AlB2-type vanadium diboride (P6/mmm, #191) by HSEsol → isotropic shear modulus 285 GPa, isotropic Young's modulus 661 GPa, isotropic Poisson's ratio 0.162, elastic constant C11 781 GPa, elastic constant C12 135 GPa, elastic constant C13 132 GPa [observed: Young's modulus = 510 GPa]
NaOsO3 (Pnma) by r2SCAN → isotropic shear modulus 100 GPa, isotropic Young's modulus 251 GPa, elastic constant C11 303 GPa, elastic constant C12 76.7 GPa, elastic constant C13 152 GPa, elastic constant C44 74.3 GPa
gray arsenic by BEEF-vdW (remark: it relaxed far from the starting structure) → isotropic shear modulus 10.3 GPa, isotropic Young's modulus 25.4 GPa, isotropic Poisson's ratio 0.234, elastic constant C11 90.9 GPa, elastic constant C12 14.5 GPa, elastic constant C13 3.5 GPa [observed: Young's modulus = 75.8 GPa, C11 = 130.2 GPa (single crystal, ultrasonic pulse echo), C12 = 30.3 GPa (single crystal, ultrasonic pulse echo), C13 = 64.3 GPa (trigonal, single crystal, 298 K)]
pyrope (Mg$_3$Al$_2$Si$_3$O$_{12}$) by SCAN → isotropic shear modulus 94.1 GPa, isotropic Young's modulus 240 GPa, isotropic Poisson's ratio 0.277, elastic constant C11 309 GPa, elastic constant C12 115 GPa, elastic constant C13 115 GPa [observed: shear modulus = 89 GPa (pyrope, garnet, single crystal, 298 K), Poisson's ratio = 0.27 (pyrope, 298 K), C11 = 296.2 GPa (garnet, Brillouin scattering), C12 = 111.1 GPa (pyrope, garnet, single crystal, 298 K)]
CaIrO3 (Cmcm) by r²SCAN+D3 → isotropic shear modulus 84.6 GPa, isotropic Young's modulus 220 GPa, isotropic Poisson's ratio 0.301, elastic constant C11 425 GPa, elastic constant C12 106 GPa, elastic constant C13 81.2 GPa
Li2GeO3 (Cmc21) by PBE0 → isotropic shear modulus 45.6 GPa, isotropic Young's modulus 113 GPa, isotropic Poisson's ratio 0.242, elastic constant C11 135 GPa, elastic constant C12 43.3 GPa, elastic constant C13 45.3 GPa
indium antimonide (InSb) by HSE06+D3 → isotropic shear modulus 24.9 GPa, isotropic Young's modulus 64.1 GPa, isotropic Poisson's ratio 0.289, elastic constant C11 71.8 GPa, elastic constant C12 40.0 GPa, elastic constant C13 40.0 GPa [observed: shear modulus = 23 GPa (isotropic average), Young's modulus = 61.9 GPa (zincblende, isotropic polycrystal average), Poisson's ratio = 0.298 (isotropic average of measured elastic constants), C11 = 67.2 GPa (zincblende, 298 K), C12 = 36.5 GPa (300 K)]
K2SO4 (Pnma) by vdW-DF2 → isotropic shear modulus 16.8 GPa, isotropic Young's modulus 43.3 GPa, isotropic Poisson's ratio 0.286, elastic constant C11 64.6 GPa, elastic constant C12 21.6 GPa, elastic constant C13 20.4 GPa [observed: shear modulus = 17.4 GPa, Young's modulus = 44.1 GPa, Poisson's ratio = 0.27]
tetragonal silver gallium sulfide by BLYP → isotropic shear modulus 21.5 GPa, isotropic Young's modulus 56.4 GPa, isotropic Poisson's ratio 0.314, elastic constant C11 71.1 GPa, elastic constant C12 41.2 GPa, elastic constant C13 41.6 GPa [observed: shear modulus = 19 GPa, Young's modulus = 52 GPa, Poisson's ratio = 0.37, C11 = 86.5 GPa (chalcopyrite), C12 = 56 GPa (average of published measurements), C13 = 59.2 GPa (chalcopyrite, Brillouin scattering)]
1T-TiSe2 (P-3m1) by r²SCAN+D3 → isotropic shear modulus 26.1 GPa, isotropic Young's modulus 63.7 GPa, isotropic Poisson's ratio 0.219, elastic constant C11 121 GPa, elastic constant C12 26.7 GPa, elastic constant C13 13.1 GPa [observed: C11 = 120 GPa, C12 = 42 GPa]
calcite-type cobalt carbonate by r2SCAN → isotropic shear modulus 60.6 GPa, isotropic Young's modulus 158 GPa, isotropic Poisson's ratio 0.306, elastic constant C11 265 GPa, elastic constant C12 119 GPa, elastic constant C13 85.2 GPa
YAB (YAB) (R32, #155) by optB86b-vdW → isotropic shear modulus 78.8 GPa, isotropic Young's modulus 208 GPa, isotropic Poisson's ratio 0.321, elastic constant C11 384 GPa, elastic constant C12 210 GPa, elastic constant C13 94.7 GPa [observed: C11 = 404.7 GPa (295 K, ultrasonic pulse-echo), C12 = 211.4 GPa (295 K, ultrasonic pulse-echo), C13 = 97.5 GPa (295 K, ultrasonic pulse-echo)]
wurtzite InN (P63mc) by B3LYP → isotropic shear modulus 62.4 GPa, isotropic Young's modulus 161 GPa, isotropic Poisson's ratio 0.293, elastic constant C11 221 GPa, elastic constant C12 95.5 GPa, elastic constant C13 76.7 GPa [observed: C12 = 104 GPa (298 K); InN (P63mc): C11 = 225 GPa (film, grazing-incidence inelastic x-ray scattering), C13 = 108 GPa (film, grazing-incidence inelastic x-ray scattering)]
D03 Fe$_3$Ga by vdW-DF-cx → isotropic shear modulus 67.3 GPa, isotropic Young's modulus 181 GPa, isotropic Poisson's ratio 0.347, elastic constant C11 221 GPa, elastic constant C12 185 GPa, elastic constant C13 185 GPa
B1 yttrium monosulfide by LAK → isotropic shear modulus 45.2 GPa, isotropic Young's modulus 117 GPa, isotropic Poisson's ratio 0.295, elastic constant C11 228 GPa, elastic constant C12 29.2 GPa, elastic constant C13 29.2 GPa [observed: shear modulus = 48.88 GPa (NaCl type, polycrystal), Young's modulus = 125.5 GPa (single crystal, isotropic average of ultrasonic single-crystal elastic constants), Poisson's ratio = 0.284 (NaCl type, polycrystal), C11 = 250 GPa, C12 = 20 GPa]
CoPt$_3$ (Pm$\bar{3}$m, #221) by AM05 → isotropic shear modulus 111 GPa, isotropic Young's modulus 291 GPa, isotropic Poisson's ratio 0.309, elastic constant C11 361 GPa, elastic constant C12 200 GPa, elastic constant C13 200 GPa [observed: C11 = 297 GPa (L12 ordered (Cu3Au type), single crystal, 300 K, inelastic neutron scattering)]